{"compound": "CrSi2", "space_group": "P4/mmm, #123", "experiment": "CrSi2 (P6422): highest zone-centre phonon = 456 cm⁻¹ (single crystal, 295 K, circularly polarised Raman)", "method": "DFT (r2SCAN)", "remark": "not the ground state; without LO-TO splitting", "highest Γ-point phonon frequency [cm^-1]": 497}
{"compound": "Ba2ScAsO6", "space_group": "Fm-3m, #225", "method": "DFT (r2SCAN)", "formation energy per atom [eV/atom]": -2.83}
{"compound": "Ag3AlGa2Se6", "space_group": "C2, #5", "method": "DFT (r2SCAN)", "formation energy per atom [eV/atom]": -0.57}
{"compound": "RbAuC2", "space_group": "P4/mmm, #123", "method": "DFT (r2SCAN)", "computed direct gap Eg,dir [eV]": 2.337}
{"compound": "MgSeO4", "space_group": "I-4", "experiment": "MgSeO4 (phase not stated): formation enthalpy = -968.51 kJ/mol, or -1.673 eV/atom (298 K)", "method": "RPA@r2SCAN", "formation energy per atom [eV/atom]": -1.57}
{"compound": "Au2MnZrSe4", "space_group": "Fmm2, #42", "method": "HISS", "remark": "doubtful", "electron effective mass m* [m_0]": 0.33}
{"compound": "Sr2BiInS5", "space_group": "Cmc2_1, #36", "method": "SG4", "formation energy per atom [eV/atom]": -1.20}
{"compound": "PtIn2", "space_group": "Fm-3m", "system": "+2.25% uniaxial strain along [110], other dimensions held", "method": "DFT (r2SCAN)", "mean nearest-neighbour distance [Å]": 2.784, "minimum first-shell distance around In [Å]": 2.784, "longest In bond length in the first coordination shell [Å]": 2.806}
{"compound": "HgAlSI", "space_group": "P3m1, #156", "method": "HSE06+D3", "remark": "without LO-TO splitting", "highest Γ-point phonon frequency [cm^-1]": 458}
{"compound": "TaPb2CGe2", "space_group": "I-4m2, #119", "method": "DFT (r2SCAN)", "minimum optical phonon frequency ω_min at the Γ point (imaginary modes negative) [cm^-1]": -45.55}
{"compound": "VCo2", "space_group": "Immm, #71", "method": "DFT (r2SCAN)", "remark": "doubtful", "ρ [g/cc]": 8.171, "mean nearest-neighbour distance [Å]": 2.492, "a-axis lattice constant [Å]": 2.497, "b lattice parameter [Å]": 3.631, "cell length c [Å]": 7.567, "average Co-site bond length (12 nearest neighbors) [Å]": 2.527}
{"compound": "NaCuC2", "space_group": "P4/mmm", "method": "AFQMC", "E_coh [eV/atom]": 4.710}
{"compound": "Bi2As3P3S12", "space_group": "Pm, #6", "method": "r2SCAN+D3(BJ)", "electron effective mass m* [m_0]": 0.33}
{"compound": "Ru4CuAl5", "space_group": "P4/mmm, #123", "method": "DFT (PBEsol)", "bulk modulus K [GPa]": 197}
{"compound": "Hf8CN", "space_group": "Fm-3m, #225", "system": "in the unit cell of Ti8CN", "method": "DFT (PBEsol)", "N(E) within ~0.2 eV of EF [states/eV per atom]": 0.691}
{"compound": "Rb2MnI4", "space_group": "I4/mmm", "system": "-0.75% biaxial strain in the (001) plane", "method": "DFT (r2SCAN)", "volume per atom [Å³ per atom]": 43.0}
{"compound": "CuO", "space_group": "P3m1, #156", "method": "DFT (r2SCAN)", "N(E) within ~0.2 eV of EF [states/eV per atom]": 1.154}
{"compound": "MgGeS2", "space_group": "R-3m, #166", "method": "PET-OMat-S (machine-learned potential)", "elastic constant C44 [GPa]": 49.13, "ν (Hill average)": 0.234, "vL (polycrystal) [km s⁻¹]": 5.968, "polycrystalline shear wave velocity [km s⁻¹]": 3.517, "Debye characteristic temperature from elastic data [K]": 432.9}
{"compound": "Sc2S3", "space_group": "P2_1/m, #11", "experiment": "Sc2S3 (Fddd): formation enthalpy = -1171.5 kJ/mol (298 K)", "method": "DFT (r2SCAN)", "formation energy per atom [eV/atom]": -2.19}
{"compound": "LiZrIrSn", "space_group": "F-43m, #216", "method": "MS2", "volume per atom [Å³ per atom]": 16.6}
{"compound": "CsKAuSb", "space_group": "P21/m", "system": "at 2 GPa", "method": "r2SCAN+D4", "remark": "doubtful", "static dielectric constant κ": 10.2}
{"compound": "Be2Zn3SSe4", "space_group": "R3m, #160", "method": "DFT (PBEsol)", "volume per atom [Å³ per atom]": 19.5}
{"compound": "MgCdMn4Te6", "space_group": "P3m1, #156", "system": "in the unit cell of MgCdZn4Te6", "method": "hybrid DFT (HSE06)", "computed electronic band gap [eV]": 1.48}
{"compound": "Sr2LaNbO6", "space_group": "R-3, #148", "method": "DFT (PBEsol)", "remark": "doubtful", "hole effective mass mh* harmonically averaged over directions [m_0]": 3.134}
{"compound": "BaYAuTe3", "space_group": "P21/m", "method": "B1WC", "computed direct gap Eg,dir [eV]": 1.137}
{"compound": "GaAl3N4", "space_group": "P3m1, #156", "system": "pressure: 5 GPa", "experiment": "Al0.75Ga0.25N (alloy, wurtzite, P63mc): band gap = 5.25 eV (film, 300 K, deep-UV photoluminescence)", "method": "mBJ", "computed electronic band gap [eV]": 4.57}
{"compound": "CsRb2SbF6", "space_group": "R3", "method": "DFT (PBEsol)", "arithmetic mean of the Voigt and Reuss shear moduli [GPa]": 7.30, "isotropic Young's modulus in the Voigt–Reuss–Hill (VRH) scheme [GPa]": 19.55, "elastic constant C11 [GPa]": 39.76, "elastic constant C12 [GPa]": 25.05, "elastic constant C13 [GPa]": 13.34, "elastic constant C33 [GPa]": 19.79}
{"compound": "BaZnAuGa2", "space_group": "Imm2, #44", "method": "PET-OMat-S (machine-learned potential)", "minimum optical phonon frequency ω_min at the Γ point (imaginary modes negative) [cm^-1]": 59.64}
{"compound": "KRbS", "space_group": "P4_2/mmc, #131", "method": "DFT (r2SCAN)", "volume per atom [Å³ per atom]": 36.7}
{"compound": "LuCu4In", "space_group": "F-43m, #216", "method": "HISS", "N(E) within ~0.2 eV of EF [states/eV per atom]": 0.080}
{"compound": "Cs2NaAlBrF5", "space_group": "I4mm, #107", "method": "DFT-LDA", "formation energy per atom [eV/atom]": -3.04}
{"compound": "LaAuAl5", "space_group": "P4/mmm, #123", "method": "SCAN+rVV10", "volume per atom [Å³ per atom]": 19.7}